In the lab, CdF2 (Fm-3m) shows a band gap of 8.0 eV (approximate value). Calculations on cubic cadmium fluoride with GW (G0W0 from PBE) yield a theoretical band-gap energy of 5.1 eV.
In experiments on BaS (Fm-3m), the optical gap is 3.88 eV (at an unstated temperature). With GW (G0W0 from PBE), we obtain for rock-salt BaS [Fm-3m] a theoretical band-gap energy of 3.5 eV.
In experiments on Cu5Sn (phase not stated), the band gap is 0 eV (metallic, no gap). With PBEsol, we obtain for Cu5Sn [P-6m2] a theoretical band-gap energy of 0.0 eV.
With PBEsol, we obtain for C4 Si3 Sn1 [P3m1] (+3% biaxial strain parallel to (0001)) a theoretical band-gap energy of 1.2 eV.
With r²SCAN, we obtain for Cd1 Ge1 O6 Si1 Zn1 [R3] (ε_[0001] = +2%, uniaxial) a theoretical band-gap energy of 3.0 eV.
Calculations on Ga4 Se3 Te1 [P2/m] with PBE+D3(BJ) yield a theoretical band-gap energy of 0.6 eV.
As measured, unstrained Si3N4 (P31c) has an optical gap of 5.6 eV (powder, diffuse reflectance edge). With GFN1-xTB (tight binding), we obtain for alpha-silicon nitride (+1.6% biaxial strain parallel to (0001)) a theoretical band-gap energy of 4.5 eV.
Calculations on CdPbSSe [R3m] with PBE yield a theoretical band-gap energy of 0.7 eV.
When Si (diamond structure, Fd-3m) is measured, the band gap is 1.1 eV (0 K). Calculations on 4H-silicon [P6_3/mmc] with GW (G0W0 from PBEsol) yield a theoretical band-gap energy of 1.0 eV.
With r2SCAN+rVV10, we obtain for B1 In1 N2 [Pmm2] a theoretical band-gap energy of 0.5 eV.
Calculations on Cs2NaAlF6 [Fm-3m] with PBE+D3(BJ) yield a theoretical band-gap energy of 7.1 eV.
Calculations on tetragonal LaOCl [P4/nmm] with PBE0@PBE yield a theoretical band-gap energy of 7.1 eV.
Measurements on Ag2Te (P21/c) find a band gap of 0.06 eV (bulk). Calculations on Ag2Te (silver telluride) [F-43m] with revPBE yield a theoretical band-gap energy of 0.0 eV.
With PBEsol, we obtain for Ge1 N16 Si11 [P1] (ε_[001] = +1%, uniaxial) a theoretical band-gap energy of 4.2 eV.
Calculations on Al5BN6 [R3] (+2.4% uniaxial strain along [0001], other dimensions held) with HSE06@PBE yield a theoretical band-gap energy of 5.6 eV.
Measurements on H2NiO2 (P-3m1) find an optical gap of 3.7 eV (approximate, p-type, discharged electrode material, optical absorption). Calculations on H2NiO2 [P3m1] with HSE06 (remark: not the ground state) yield a theoretical band-gap energy of 4.5 eV.